MACE-MPA-0 (machine-learned potential) predicts that MgO in P42/mnm has a volume of 12.7 Å³/atom. In the lab, MgO (Fm-3m) shows a volume of 9.33 Å³/atom (diffraction). DFT (PBEsol) gives rhombohedral potassium niobate in R3m a static dielectric constant of 46.1. Measurements on KNbO3 (Amm2) find a static permittivity of 1000 (single crystal, component paired with r42).